DFT results

r2SCAN+U gives the chromium titanium oxide CrTiO₃ (P1, no. 1) a mean electron mass of 4.50 m_e.
r²SCAN predicts that Ti2CoPt (P4/mmm) has a magnetisation of 0.033 T and a spin polarisation at Fermi level of 26 %.
r2SCAN shifted to the HSE06 gap gives the rubidium sodium osmium oxide RbNaOsO₄ (I4̄, no. 82) a refractive index at long wavelengths of 1.77, an electronic permittivity of 3.14, a refractive index at 589 nm of 1.84, a birefringence at long wavelengths of 0.235, a birefringence at 589 nm of 0.270 and an onset of direct absorption at 1 per μm of 2.75 eV.
r²SCAN predicts that the 193Ir Mössbauer resonance in intermetallic Cr₂FeIr₈ (C2/m, no. 12) has a mean isomer shift against Ir metal of 0.53 mm/s.
r²SCAN gives the barium aluminum niobium sulfide Ba₂AlNbS₆ (R3̄m, no. 166) an energy of formation of -1.67 eV/atom.
r2SCAN+U gives the barium chromium fluoride Ba₂CrF₆ (P2₁/c, no. 14) a field gradient Vzz (Ba) of 7.40 ×10²¹ V/m², a field gradient's asymmetry (Ba) of 0.43, a quadrupole coupling size (Ba) of 42.2 MHz, a highest NQR line (Ba) of 21.8 MHz, a field gradient Vzz (Cr) of -3.43 ×10²¹ V/m² and a field gradient's asymmetry (Cr) of 0.25.
r2SCAN+rVV10 predicts that Cl₄OOsRb (C2/m, no. 12) has an electrons per atom (filled shells, Cl 3p) of 5.4 and a band centre from the valence band top (filled shells, Cl 3p) of -2.67 eV.
r2SCAN+rVV10 predicts that K2CaInSb2 (Ibam) has a wavelength (dip in reflectance) of 510 nm and a reflectance (dip in reflectance) of 30 %.
r²SCAN gives hexagonal ErH₃ a reflectance (450 nm) of 28 %, a reflectance (550 nm) of 26 %, a reflectance (633 nm) of 25 % and a reflectance (650 nm) of 24 %.
r²SCAN predicts that intermetallic La₂Pt₃CuSn₄ (P4̄m2, no. 115) has a mean interband ε2 from 800 to 2500 nm of 24.
r²SCAN gives intermetallic ScCrRh₄Al₂ (P4/mmm, no. 123) a mean Bader charge (Sc) of 1.58 e, a mean Bader charge (Cr) of 0.95 e, a mean Bader charge (Rh) of -1.52 e and a mean Bader charge (Al) of 1.77 e.
r²SCAN predicts that intermetallic La₃Ir₂CuIn₃ (P6̄2m, no. 189) has a bulk modulus of 90 GPa.
r²SCAN predicts that intermetallic ZrTaNb₂Co₂ (Fmm2, no. 42) has an electrons per atom (filled shells, Zr 4d) of 3.2, a band centre from the Fermi level (filled shells, Zr 4d) of -2.10 eV, an electrons per atom (filled shells, Ta 5d) of 4.0, a band centre from the Fermi level (filled shells, Ta 5d) of -2.07 eV, an electrons per atom (filled shells, Nb 4d) of 4.3 and a band centre from the Fermi level (filled shells, Nb 4d) of -2.02 eV.
r2SCAN+rVV10 gives BaCrC (P4/nmm) a plasma frequency of 1.70 eV, a rms Fermi velocity of 2.37 ×10⁵ m/s, a resistivity times mean free path of 46.1 ×10⁻¹⁶ Ω m², a lowest plasma frequency of 0.70 eV, a highest plasma frequency of 2.03 eV and a resistivity times mean free path along best axis of 33.6 ×10⁻¹⁶ Ω m².
r²SCAN predicts that RhZn5 (Cmmm) has a states at the Fermi level of 0.28 per eV per atom.
r²SCAN gives L12 CuNi₃ a shear modulus of 88.1 GPa, a Young's modulus of 231 GPa, a Poisson ratio of 0.31, a density of 9.30 g/cm³, a hydrostatic bulk modulus of 206 GPa and a universal anisotropy index of 1.3.
r²SCAN predicts that Ge₃La₂Ni₄Si (P4̄m2, no. 115) has a field gradient Vzz (La) of 3.28 ×10²¹ V/m², a field gradient's asymmetry (La) of 0.25, a quadrupole coupling size (La) of 16.3 MHz, a highest NQR line (La) of 3.48 MHz, a field gradient Vzz (Si) of -3.97 ×10²¹ V/m² and a field gradient's asymmetry (Si) of 0.00.
r²SCAN gives intermetallic Dy₂Au₂In (P4/mbm, no. 127) a volume of 23.1 Å³/atom. Experimentally, it has a volume of 22.99 Å³/atom (diffraction).
r²SCAN predicts that the calcium zirconium oxide CaZrO₃ (I4/mcm, no. 140) has a calculated band gap of 4.31 eV.
r²SCAN gives BaScOsO6 (P312) a magnetisation of 0.084 T and a spin polarisation at Fermi level of 100 %.
r2SCAN+rVV10 gives the cesium cerium copper selenide Cs₂CeCu₂Se₄ (C2/m, no. 12) a mean Bader basin volume (Cs) of 35.9 Å³, a mean Bader basin volume (Ce) of 19.3 Å³, a mean Bader basin volume (Cu) of 14.5 Å³ and a mean Bader basin volume (Se) of 32.2 Å³.
r²SCAN gives intermetallic ZrCrAl₄ (Pmma, no. 51) a largest spin moment within a sphere of 2.09 μB.
r2SCAN+U gives Cs2BaPu3O12 (P-1) a net spin moment (with spin-orbit coupling) of 1.91 μB per formula unit.
r2SCAN+rVV10 predicts that the 119Sn Mössbauer resonance in intermetallic Ba₂Ag₄SnBi₃ (P4̄m2, no. 115) has an isomer shift against CaSnO3 or SnO2 (Sn) of 2.41 mm/s, a quadrupole splitting (Sn) of 1.67 mm/s, a field gradient Vzz (Sn) of -20.2 ×10²¹ V/m² and a field gradient's asymmetry (Sn) of 0.00.
r2SCAN+rVV10 shifted to the HSE06 gap gives BrI₃Ru (P2₁/m, no. 11) a refractive index at 589 nm (at 37° from a) of 2.28, a refractive index at 589 nm (along b) of 2.60 and a refractive index at 589 nm (at 33° from c) of 2.83.
r²SCAN gives intermetallic Zr₂Cu₂Ag (P4/mbm, no. 127) an electrons per atom (filled shells, Zr 4d) of 3.2, a band centre from the Fermi level (filled shells, Zr 4d) of -2.03 eV, an electrons per atom (filled shells, Cu 3d) of 9.6, a band centre from the Fermi level (filled shells, Cu 3d) of -3.69 eV, an electrons per atom (filled shells, Ag 4d) of 9.7 and a band centre from the Fermi level (filled shells, Ag 4d) of -5.02 eV.
r²SCAN predicts that Rh3Zn (C2/m) has an electrons per atom (filled shells, Rh 4d) of 8.3, a band centre from the Fermi level (filled shells, Rh 4d) of -2.79 eV, an electrons per atom (filled shells, Zn 3d) of 10 and a band centre from the Fermi level (filled shells, Zn 3d) of -7.14 eV.
r²SCAN predicts that the titanium manganese silicide TiMn₆Si₆ (P6/mmm, no. 191) has a plasma frequency of 1.69 eV, a rms Fermi velocity of 2.19 ×10⁵ m/s, a resistivity times mean free path of 40.6 ×10⁻¹⁶ Ω m², a lowest plasma frequency of 1.67 eV, a highest plasma frequency of 1.72 eV and a resistivity times mean free path along best axis of 39.5 ×10⁻¹⁶ Ω m².
r²SCAN gives the iron palladium antimonide Fe₃PdSb₈ (P2/m, no. 10) a log moment slope with log volume of 3.16 and a hydrostatic bulk modulus of 77.7 GPa.
r2SCAN+rVV10 gives AgBa₇O₂Sb₂ (I4/mmm, no. 139) an electrons per atom (filled shells, Sb 5p) of 4.8, a band centre from the Fermi level (filled shells, Sb 5p) of -2.21 eV, an electrons per atom (filled shells, O 2p) of 5.3 and a band centre from the Fermi level (filled shells, O 2p) of -4.08 eV.
r²SCAN predicts that CrGeNO (Pmc2₁, no. 26) has an electrons per atom (filled shells, O 2p) of 5.0, a band centre from the valence band top (filled shells, O 2p) of -4.53 eV, an electrons per atom (filled shells, N 2p) of 4.4 and a band centre from the valence band top (filled shells, N 2p) of -4.45 eV.
r²SCAN gives intermetallic ScZr₂Sn (Cmcm, no. 63) an energy of formation of -0.46 eV/atom.